Crystal & Symmetry & System & Functional & Remark & Result & experiment \\
\hline
CHf$_{3}$N$_{3}$Ta & Pmm2 & - & PET-OMAD-S (machine-learned potential) & - & wavenumber of the lowest-lying optical phonon at the Brillouin zone centre (negative if imaginary) 107.5 cm-1 & - \\
Si$_{2}$Sr & R$\bar{3}$m & - & PET-OMat-S (machine-learned potential) & - & mean atomic volume 24.3 Å^3/atom & Si2Sr (P4132): volume 23.26 Å³/atom (diffraction) \\
PbSe$_{3}$Te$_{2}$Zn$_{4}$ & Cm & - & r²SCAN & without LO-TO splitting & highest-frequency Γ mode without LO–TO splitting 218 cm-1 & - \\
AlIn$_{6}$P$_{6}$Sb & R3m & - & PBEsol0 & - & calculated lowest direct bandgap 0.874 eV & - \\
LiCuGa2Se2S2 & C2 & -1.2% biaxial strain in the (010) plane & PET-OMat-S+D3(BJ) (machine-learned potential) & - & wavenumber of the lowest-lying optical phonon at the Brillouin zone centre (negative if imaginary) 66.51 cm-1 & - \\
Cl$_{4}$LiY & C2/m & +2% uniaxial strain along [010], other dimensions held & rVV10 & - & calculated VBM–CBM gap 3.50 eV & - \\
BaPd2Ga & R-3m & - & GGA-PBEsol & - & wavenumber of the lowest-lying optical phonon at the Brillouin zone centre (negative if imaginary) 56.34 cm-1; ρ$_{ab}$ (phonon-limited, 300 K) 20.22 micro-ohm cm; phonon-induced electrical resistivity in the c direction at 300 K 85.67 micro-ohm cm; dimensionless electron–phonon coupling λ$_{el}$-ph 0.505; electronic mean free path at T = 300 K 5.792 nm & - \\
Bi$_{4}$ClI$_{3}$Se$_{4}$ & Cm & - & PET-OMat-S+D3(BJ) (machine-learned potential) & - & wavenumber of the lowest-lying optical phonon at the Brillouin zone centre (negative if imaginary) 17.80 cm-1 & - \\
Ag$_{3}$KSe$_{4}$Zr & P$\bar{4}$3m & -0.8% uniaxial strain along [110] & r²SCAN & - & calculated VBM–CBM gap 1.53 eV & - \\
CoNb$_{2}$ & I4/mmm & - & HSE & - & calculated VBM–CBM gap 0.00 eV & - \\
NbHfAl & Imma & - & GGA-PBEsol & - & mean atomic volume 18.5 Å^3/atom & - \\
Ca2AsF & Pmmn & - & r²SCAN & - & calculated lowest direct bandgap 1.437 eV & - \\